Computed values

Task: estimate the r2SCAN result for Y₃OsO₇ (#63).
Answer: calculated band gap 1.19 eV

Q: What does HSE06 give for K₂SiO₃ (#63)?
A: The calculated band gap is 5.48 eV.

Q: What does G0W0 with spin-orbit coupling give for ordered Hg₀.₆₂₅Zn₀.₃₇₅S (#119)?
A: The calculated band gap is 1.24 eV.

Task: estimate the HSE06 result for SrCrF₄ (#140).
Answer: calculated band gap 4.33 eV

Task: estimate the HSE06 result for Na2ZnNiO4 (P2/c).
Answer: calculated band gap 2.51 eV

Task: estimate the DD-r2SCANH with spin-orbit coupling result for Mg₁₅Te₄Se₁₁ (#164).
Answer: calculated band gap 1.20 eV

Task: estimate the r2SCAN result for Al16As7P9 (P2/m).
Answer: calculated band gap 1.40 eV

Q: What does r2SCAN+rVV10 give for CsAgHg₂Si₂Te₆ (#2)?
A: The calculated band gap is 1.13 eV.

Task: estimate the HSE06 result for SrTeSe₃ (#62).
Answer: calculated band gap 0.35 eV

Task: estimate the HSE06 result for CdAlSbSe (#160).
Answer: calculated band gap 1.27 eV

Q: What does r2SCAN+rVV10 give for LiSbTe₂ (#164)?
A: The calculated band gap is 0.84 eV.

Q: What does r2SCANh give for Ag₁₆BiAl₇B₈Se₃₂ (#81)?
A: The calculated band gap is 1.96 eV.

Task: estimate the HSE06 result for AgCrSe₂ (#160).
Answer: calculated band gap 1.25 eV
Measurements on it find a band gap of 0.5 eV (ordered layered phase, single crystal, optical conductivity from reflectivity).

Q: What does HSE06 give for SrRuSi (#129)?
A: The calculated band gap is 0.00 eV.

Task: estimate the HSE06 result for Rb2ZnO2 (Ibam).
Answer: calculated band gap 3.71 eV

Task: estimate the HSE06 result for NaLaO2 (R-3m).
Answer: calculated band gap 4.84 eV